Calculated properties

| crystal | space group | case | theory | remark | result | experimental value |
|---|---|---|---|---|---|---|
| tetragonal RhLaSi3 | I4mm | - | PBEsol | - | formation enthalpy -0.91 eV/atom | - |
| fluorite calcium fluoride | - | - | PET-OMAD-S (machine-learned potential) | without LO-TO splitting | highest-frequency Γ mode without LO–TO splitting 317 cm⁻¹ | highest zone-centre phonon = 323 cm⁻¹ (fluorite, single crystal, 300 K, Raman spectroscopy) |
| Pt2Si | I4/mmm | at 2 GPa | PBEsol | - | mean density of states in a window of roughly ±0.2 eV centred on E_F 0.249 states/eV per atom; mean magnitude of the group velocity on the Fermi surface 10.52 10⁵ m/s; ħω_p (directional average) 7.240 eV; in-plane Drude plasma frequency 6.044 eV; unscreened plasma frequency along c 9.176 eV; orientationally averaged ρλ figure of merit 10.87 10⁻¹⁶ Ω m² | - |
| CaC2-type lanthanum dicarbide | - | uniaxial [110] strain of +2%, laterally clamped | r2SCAN | - | mean density of states in a window of roughly ±0.2 eV centred on E_F 0.318 states/eV per atom; mean magnitude of the group velocity on the Fermi surface 7.622 10⁵ m/s; ħω_p (directional average) 5.816 eV; orientationally averaged ρλ figure of merit 12.54 10⁻¹⁶ Ω m² | - |
| B2 HfRu | Pm-3m | - | PBE | - | c44 79.47 GPa; isotropic Poisson ratio (VRH) 0.288; longitudinal wave velocity of the polycrystalline aggregate 4.915 km/s; v_t (polycrystal) 2.681 km/s; Debye characteristic temperature from elastic data 345.7 K | - |
| tetragonal Ga2ScYN4 | P4mm | using the YScIn2N4 cell parameters | r2SCAN | - | CBM effective mass 0.14 m0 | - |
| fluorite-type cobalt disilicide | - | uniaxially strained by +2% along [110] | r2SCAN | without LO-TO splitting | highest-frequency Γ mode without LO–TO splitting 350 cm⁻¹ | - |
| CaZn2As2 | P-3m1 | - | PBEsol | - | mean atomic volume 20.4 Å^3/atom | volume = 21.03 Å³/atom (diffraction) |